DFT results

chalcopyrite zinc silicon phosphide was studied in revPBE, where its unit-cell parameter a equals 5.455 angstrom and its c equals 10.591 angstrom. Experimentally, ZnSiP2 (I-42d) has a = 5.4, c = 10.441 Å (chalcopyrite, 298 K). Within rVV10, AlB2-type magnesium diboride (No. 191) is found to have a unit-cell parameter a of 3.076 angstrom and a c of 3.517 angstrom. In the lab, it shows a = 3.086, c = 3.528 Å (powder XRD). Within r2SCAN0, Cd4As2I3 (Pa-3) is found to have a unit-cell parameter a of 13.096 angstrom. Experiment gives it a = 12.993 Å (single crystal, X-ray diffraction). tetragonal TmAu$_{2}$ (No. 139) was studied in vdW-DF2, where its unit-cell parameter a equals 3.839 angstrom and its c equals 9.252 angstrom. When TmAu2 (I4/mmm) is measured, a = 3.644, c = 8.896 Å (diffraction). hexagonal TiMn$_{2}$ (No. 194) was studied in DFT (PBE), where its unit-cell parameter a equals 4.730 angstrom and its c equals 7.814 angstrom. When it is measured, a = 4.81, c = 7.88 Å (MgZn2 type (C14)). CsYZnSe3 (Cmcm) was studied in r2SCAN meta-GGA, where its unit-cell parameter a equals 4.156 angstrom, its unit-cell parameter b equals 16.064 angstrom and its c equals 10.977 angstrom. As measured, CsYZnSe3 (Cmcm) has a = 4.141, b = 15.815, c = 10.928 Å (153 K, diffraction, on the paper's own axes). Within SCAN, BN (F-43m) is found to have a unit-cell parameter a of 3.605 angstrom. Experiment gives it a = 3.615 Å (cubic (fcc)). Within r2SCAN0, rock-salt sodium bromide is found to have a unit-cell parameter a of 5.940 angstrom. Experimentally, it has a = 5.96 Å (rock-salt (B1), 298 K). hexagonal yttrium orthoaluminate (No. 194) was studied in r2SCAN meta-GGA, where its unit-cell parameter a equals 3.453 angstrom and its c equals 11.382 angstrom. Experiment gives it a = 3.678, c = 10.52 Å (hexagonal). Within r2SCAN+rVV10, tetragonal manganese distannide (No. 140) is found to have a unit-cell parameter a of 6.689 angstrom and a c of 5.535 angstrom. In experiments on MnSn2 (I4/mcm), a = 6.66, c = 5.44 Å (CuAl2 type, X-ray diffraction). barite-type barium chromate was studied in r2SCAN0, where its unit-cell parameter a equals 9.052 angstrom, its unit-cell parameter b equals 5.518 angstrom and its c equals 7.304 angstrom. Experiment gives it a = 9.117, b = 5.526, c = 7.335 Å (powder X-ray diffraction at ambient conditions, on the paper's own axes). orthorhombic Sr$_{2}$(VO)$_{3}$(SeO$_{3}$)$_{5}$ (No. 62) was studied in B3LYP, where its unit-cell parameter a equals 17.388 angstrom, its unit-cell parameter b equals 10.784 angstrom and its c equals 9.191 angstrom. As measured, it has a = 16.921, b = 10.644, c = 9.059 Å (293 K, diffraction, on the paper's own axes). Within rVV10, tetragonal LuAg$_{2}$ (No. 139) is found to have a unit-cell parameter a of 3.685 angstrom and a c of 9.231 angstrom. Experiment gives it a = 3.628, c = 9.113 Å (MoSi2 type). Within revPBE+D3, orthorhombic BaZn$_{2}$As$_{2}$ is found to have a unit-cell parameter a of 9.839 angstrom, a unit-cell parameter b of 4.188 angstrom and a c of 10.819 angstrom. As measured, it has a = 10.01, b = 4.246, c = 10.91 Å (diffraction, on the paper's own axes). vacancy-ordered double perovskite cesium tellurium iodide was studied in r2SCAN+D3, where its unit-cell parameter a equals 11.749 angstrom. In experiments on Cs2TeI6 (Fm-3m), a = 11.7 Å (K2PtCl6 type, X-ray powder diffraction). Within optB86b-vdW, NaCl-type holmium nitride is found to have a unit-cell parameter a of 4.848 angstrom. Measurements on HoN (Fm-3m) find a = 4.874 Å (NaCl type). Within r2SCAN meta-GGA, 1T-zirconium diselenide is found to have a unit-cell parameter a of 3.808 angstrom. Experiment gives ZrSe2 (P-3m1) a = 3.79, c = 6.18 Å (CdI2 type). CsCl-type LaAg (Pm-3m) was studied in r2SCAN+rVV10, where its unit-cell parameter a equals 3.791 angstrom. Experimentally, it has a = 3.814 Å (CsCl type, polycrystal, 298 K, X-ray diffraction). orthorhombic disilicon dinitride oxide (No. 36) was studied in r2SCAN0, where its unit-cell parameter a equals 8.845 angstrom, its unit-cell parameter b equals 5.478 angstrom and its c equals 4.836 angstrom. When it is measured, a = 8.871, b = 5.491, c = 4.85 Å (diffraction, on the paper's own axes). PtTe (R-3m) was studied in PBE0, where its unit-cell parameter a equals 3.986 angstrom and its c equals 20.123 angstrom. Experimentally, PtTe (R-3m) has a = 3.961, c = 19.815 Å (ZrCl-type rhombohedral, 200 K, hexagonal setting, single crystal x-ray diffraction). LiIn (Fd-3m) was studied in r2SCAN+rVV10, where its unit-cell parameter a equals 6.794 angstrom. In the lab, it shows a = 6.8 Å (B32). Within PBE+D3, monoclinic nickel diphosphide (remark: D3 may have made this false) is found to have a unit-cell parameter a of 6.280 angstrom, a unit-cell parameter b of 5.578 angstrom, a c of 5.587 angstrom and a unit-cell angle β of 119.92 °. As measured, it has a = 6.374, b = 5.616, c = 5.629 Å (single crystal, 100 K, single-crystal X-ray diffraction, on the paper's own axes). rock-salt niobium carbide (No. 225) was studied in r2SCAN meta-GGA, where its unit-cell parameter a equals 4.481 angstrom. Experiment gives NbC (Fm-3m) a = 4.461 Å (γ, fcc (rock-salt)). Within DFT (PBE), demicheleite-(Br) (bismuth sulfobromide) (remark: it relaxed far from the starting structure) is found to have a unit-cell parameter a of 8.179 angstrom and a c of 11.565 angstrom. Experiment gives BiSBr (Pnma) a = 8.02, b = 4.01, c = 9.7 Å (diffraction, on the paper's own axes).